Q: What does r2SCAN give for interstitial H in Ti2Zn5Ge (Pbam)?
A: The M_tot(host cell + one H atom) − M_tot(host cell) is 0.00 μ_B.

Task: estimate the HSE06, as a correction to r2SCAN+rVV10 result for GeSeS(100) (P21/c).
Answer: HSE06 ionisation potential (IP) 6.53 eV and HSE06 electron affinity of the most stable surface 3.91 eV

Task: estimate the r2SCAN+rVV10 result for potassium tetracyanoplatinate(II) (K2Pt(CN)4) (Pccn).
Answer: shear modulus 7 GPa and modulus of elasticity 18 GPa

Task: estimate the r2SCAN+rVV10 result for Rb2PdF5 (P4/mmm).
Answer: mass per unit volume 4.16 g cm⁻³ and crystal binding energy relative to isolated atoms 3.69 eV per atom

Q: What does r2SCAN+rVV10, against HSE06's band edges give for an interstitial zinc atom in chalcopyrite CdSnSb2?
A: The donor ionization energy is 0.06 eV and the min(E_T − E_V, E_C − E_T) for the deepest defect level is 0.06 eV.

Q: What does r2SCAN give for Rb2O2 (Immm)?
A: The ΔE_f is -1.12 eV per atom.
When it is measured, the formation enthalpy is -472 kJ/mol (298 K).

Task: estimate the r2SCAN+U+rVV10 result for Mn2As3O6Cl (P2/c).
Answer: ΔE_f -1.59 eV per atom

Q: What does r2SCAN+rVV10 give for NbGaGe(131) (Cmcm)?
A: The specific surface energy is 1.74 J/m^2.

Q: What does r2SCAN give for the (104) surface of Ba2Nd2Cu2Ti2O11 (P4/mmm) (remark: perhaps lowered by a distortion)?
A: The specific surface energy is 1.24 J/m^2.

Task: estimate the r2SCAN result for Ca3Au3In(201) (Pnma).
Answer: workfunction 3.10 eV

Task: estimate the r2SCAN result for the (10-11) surface of hexagonal WSi2 (P6222) (remark: may be polar).
Answer: specific surface energy 2.02 J/m^2

Q: What does r2SCAN give for Nb2NiAs(001) (P21/m) (non-spin-polarized)?
A: The specific surface energy is 2.12 J/m^2.

Task: estimate the r2SCAN result for an interstitial hydrogen atom in PdBi (P63/mmc).
Answer: single-atom hydrogen binding energy in the host -0.65 eV, ΔV_rel(H_i) 7.8 Å^3 and M_tot(host cell + one H atom) − M_tot(host cell) 0.00 μ_B

Q: What does r2SCAN give for V2Os3Al (P-3m1)?
A: The ΔE_f is -0.49 eV per atom.

Task: estimate the r2SCAN result for the (311) surface of Y16Rh15Sn (Fm-3m).
Answer: specific surface energy 1.43 J/m^2

Task: estimate the r2SCAN result for ScTiO (P4/nmm).
Answer: mass per unit volume 4.49 g cm⁻³, E_hull (compound itself excluded from the hull) 28 meV per atom and N(E_F) 0.60 per eV per atom

Task: estimate the r2SCAN result for LiLaPd2(121) (Pmmn).
Answer: specific surface energy 0.90 J/m^2

Task: estimate the r2SCAN result for Mn3Ga9Ge (P63/mmc).
Answer: bulk modulus 65 GPa

Q: What does r2SCAN give for LiLa8Ag7O16(210) (P-1)?
A: The ionization potential is 4.79 eV.

Q: What does r2SCAN+rVV10 give for Y5SbTe4 (I4/m)?
A: The bulk modulus is 68 GPa.

Q: What does r2SCAN give for Ir2Sn3 (P63/mmc)?
A: The mass per unit volume is 11.92 g cm⁻³, the E_hull (compound itself excluded from the hull) is 21 meV per atom, the crystal binding energy relative to isolated atoms is 5.07 eV per atom and the N(E_F) is 0.32 per eV per atom.

Task: estimate the r2SCAN+rVV10 result for AgBi4Te7 (P-3m1).
Answer: volume 33.0 Å³/atom

Task: estimate the r2SCAN+rVV10 result for Th2OsSb (P21/m).
Answer: γ (most stable face and termination) 0.81 J/m^2 and work function of the most stable termination of the lowest-energy surface 4.03 eV

Task: estimate the r2SCAN result for CZTSe (Cu2ZnSnSe4) (I-42m).
Answer: ΔE_f -0.47 eV per atom
As measured, Cu2ZnSnSe4 (I-4) has a formation enthalpy of -392 kJ/mol (calorimetry of direct synthesis from the elements).